Computed values

cubic carbon (Fd-3m, cubic) / r2SCAN meta-GGA / computed minimum direct band gap 5.845 eV; vs measured: smallest direct gap = 7.3 eV (diamond)
La2CoO4 (I4/mmm), -1% biaxial strain in the (001) plane / GGA-PBEsol / out-of-plane strain ε_⊥ for the (001) orientation 0.859 %
Li2NbBiO6 (R3) / GGA-PBEsol / atomic volume 11.8 Å^3/atom
rutile titanium(IV) oxide (P4_2/mnm, tetragonal) / GGA-PBEsol / orientationally averaged effective hole mass (harmonic average) 2.835 m_0; vs measured: TiO2 (anatase, I41/amd): hole mass = 0.8 m_e
Ga4Te3Se (P3m1) / HSE06@PBE / computed band gap 0.88 eV
monoclinic SnGeSb2TeSe4 (Cm, monoclinic) / r2SCAN meta-GGA / cell length a 13.26 Å / cell length b 5.927 Å / cell length c 9.262 Å / density 5.582 g/cc / average nearest-neighbor distance 2.683 Å / lattice parameter β (conventional cell) 134.1 °
GeSi2C2Sn (P3m1) / SevenNet-0 (machine-learned potential) (remark: without LO-TO splitting) / highest optical phonon frequency at Γ 829 cm⁻¹
rhombohedral AlGaSb2 (R3m, rhombohedral) / PBE+D3 / computed band gap 0.16 eV
spinel nickel orthogermanate, +1.5% biaxial strain in the (001) plane / GGA-PBEsol / atomic volume 10.0 Å^3/atom
InFeO3 (P63/mmc), -2% biaxial strain in the (0001) plane / GGA-PBEsol / density of states within about 0.2 eV of the Fermi energy 0.646 states/eV per atom / spin polarization near E_F -82.38 % / maximum site-projected spin moment 2.294 μB / strain energy E_s 9.016 meV/atom / mean biaxial stress (tension positive) -6.144 GPa
W2Mo5CrN8 (Pm) / GGA-PBE / density of states within about 0.4 eV of the Fermi energy 0.435 states/eV per atom
tetragonal Hg3Pb2S5 (I-4m2, tetragonal), -1% biaxial strain in the (001) plane / GGA-PBEsol / atomic volume 28.6 Å^3/atom
Hg3P2 (Pn-3m) / GGA-PBEsol / frequency of the lowest Γ-point optical mode (negative values denote imaginary frequencies) -50.46 cm⁻¹
trigonal Zn6SSe5 (P3m1, trigonal) / GGA-PBE / density 4.935 g/cc / average nearest-neighbor distance 2.448 Å / cell length a 4.013 Å / cell length c 19.77 Å / average of the 4 shortest interatomic distances from the Zn site 2.462 Å
rhombohedral Hg3Mg3BeTe7 (R3m, rhombohedral) / SevenNet-0 (machine-learned potential) / Hill-averaged shear modulus G_H 9.95 GPa / isotropic Young's modulus in the Voigt–Reuss–Hill (VRH) scheme 27.25 GPa / single-crystal elastic constant C11 45.31 GPa / single-crystal elastic constant C12 26.52 GPa / single-crystal elastic constant C13 26.88 GPa / single-crystal elastic constant C33 65.49 GPa
trigonal HgCd4S5 (P3m1, trigonal), -1.6% uniaxial strain along [0001] / Stillinger-Weber (force field) / strain energy E_s 2.098 meV/atom / uniaxial stress σ (positive in tension) -1.683 GPa
Nb2O5 (Cmmm) / r²SCAN+rVV10 / computed minimum direct band gap 2.681 eV; vs measured: Nb2O5 (orthorhombic T-phase, Pbam): band gap = 3.42 eV (powder, UV-vis spectroscopy)
indium(II) telluride, two-dimensional structure / r²SCAN+rVV10 / VBM depth below vacuum 5.23 eV
hexagonal Ir3Ti3GeSi2 (P-6, hexagonal) / PW91 / atomic volume 15.0 Å^3/atom
rhombohedral CdHgC2O6 (R-3, rhombohedral), +4.5% biaxial strain in the (0001) plane, other dimensions held / GGA-PBE / orientationally averaged effective hole mass (harmonic average) 2.032 m_0 / strain energy E_s 29.85 meV/atom / mean biaxial stress (tension positive) 7.943 GPa
orthorhombic HfLaNO2 (I2_12_12_1, orthorhombic) / SCAN / computed minimum direct band gap 3.100 eV; vs measured: HfLaNO2 (Pnma): band gap = 3.35 eV
InGa2PAs2 (I-4m2) / GGA-PBEsol / cell length a 4.037 Å / cell length c 17.29 Å / density 5.126 g/cc / average nearest-neighbor distance 2.451 Å
divanadium pentoxide, two-dimensional structure, +0.75% biaxial strain in its plane / GGA-PBE / strain energy E_s 0.744 meV/atom / avg. in-plane σ_2D (tension > 0) 1.093 N/m
rhombohedral gallium monophosphide (R-3m, rhombohedral), -2.4% biaxial strain in the (10-10) plane / GGA-PBE (remark: doubtful) / static dielectric constant 13.5; vs measured: unstrained GaP (F-43m): static permittivity = 10.7 (table mostly at 300 K)
monoclinic carborundum (Cm, monoclinic) / GGA-PBEsol (remark: doubtful: it includes the strain energy of another functional's geometry) / enthalpy of formation 0.31 eV/atom; vs measured: SiC (phase not stated): formation enthalpy = -15 kcal/mol (298 K)
monoclinic BiSbSTe2 (Pm, monoclinic), +2.25% biaxial strain in the (001) plane / B3LYP / computed band gap 0.85 eV
NiCo2CuAl2 (P-4m2) / PET-OMat-S (machine-learned potential) / frequency of the lowest Γ-point optical mode (negative values denote imaginary frequencies) -114.1 cm⁻¹
orthorhombic Ge3Si3N8 (Imm2, orthorhombic), -2% biaxial strain in the (001) plane / DFT-LDA / computed minimum direct band gap 1.995 eV
cubic VCl (Fm-3m, cubic) / r2SCAN meta-GGA (remark: not the ground state) / enthalpy of formation -0.26 eV/atom
orthorhombic NbTa6C7 (Immm, orthorhombic) / r²SCAN+rVV10 / density of states within about 0.4 eV of the Fermi energy 0.305 states/eV per atom
cubic TiHfPb2O6 (Fm-3m, cubic) / SevenNet-l3i5 (machine-learned potential) / enthalpy of formation -2.42 eV/atom
trigonal Nb2SeTe3 (P3m1, trigonal) / optB88-vdW / atomic volume 27.2 Å^3/atom